At the Stillinger-Weber (force field) level, Zn<sub>3</sub>Cd<sub>2</sub>STe<sub>4</sub> (R3m) shows a G<sub>H</sub> of 21.23 GPa, a Young's modulus (Voigt–Reuss–Hill average) of 56.10 GPa, a C<sub>11</sub> of 78.63 GPa, a C<sub>12</sub> of 38.04 GPa, a C<sub>13</sub> of 36.49 GPa and a C<sub>33</sub> of 91.98 GPa.
According to HISS, SbGa<sub>3</sub>N<sub>3</sub>As (Cm) has a volume per atom of 14.8 Å³/atom.
At the HSE06 hybrid DFT level, ZnGeN<sub>2</sub> (P6<sub>3</sub>/mmc) (remark: doubtful) shows a calculated energy band gap of 0.41 eV. When ZnGeN2 (Pna21) is measured, the band gap is 3.4 eV (photoluminescence).
At the GGA-PBEsol level, Cd7HgTe8 (P3m1) shows a wavenumber of the lowest-lying optical phonon at the Brillouin zone centre (negative if imaginary) of 13.58 cm^-1, a Tr(κ<sub>L</sub>)/3 at 300 K of 2.353 W m-1 K-1, a lattice thermal conductivity κ<sub>⊥</sub> (normal to c) at 300 K of 2.468 W m-1 K-1, a c-axis component of the lattice thermal conductivity tensor at 300 K of 2.121 W m-1 K-1 and a mean κ<sub>lat</sub> of the monoisotopic crystal at T = 300 K of 2.376 W m-1 K-1.
According to DFT-LDA, InB<sub>4</sub>P<sub>5</sub> (Imm2) has an electronic density of states near the Fermi level (within about 0.2 eV) of 0.120 states/eV per atom.
According to r2SCAN meta-GGA, CaMg5As4 (P-3m1) has a ΔH<sub>f</sub> of -0.95 eV per atom.
According to HSE06 hybrid DFT, Zn<sub>2</sub>STe (R3m) (remark: without LO-TO splitting) has a maximum zone-center phonon frequency (no LO-TO splitting) of 324 cm^-1.
At the rev-vdW-DF2 level, Sc2Te3 (P-3m1) shows a volume per atom of 30.3 Å³/atom. Measurements on Sc2Te3 (Fddd) find a volume of 29.41 Å³/atom (298 K, diffraction).
At the r2SCAN meta-GGA level, SnGe<sub>4</sub> (R3m) (+1.6% strain applied along the [0001] axis) shows a mean transverse strain ε<sub>trans</sub> of -0.260 %.
According to GFN1-xTB (tight binding), SnSi4Ge2C (Cm) (-4.5% biaxial strain in the (001) plane) (remark: without LO-TO splitting) has a maximum zone-center phonon frequency (no LO-TO splitting) of 673 cm^-1.
According to r2SCAN meta-GGA, NaLiLaScTe4 (P2/m) (remark: doubtful) has an average electron effective mass of 0.56 mₑ.
At the DFT-LDA level, Sn<sub>3</sub>Ti<sub>2</sub>C<sub>5</sub> (P3m1) (remark: doubtful: it includes the strain energy of another functional's geometry) shows a ΔH<sub>f</sub> of 0.41 eV per atom.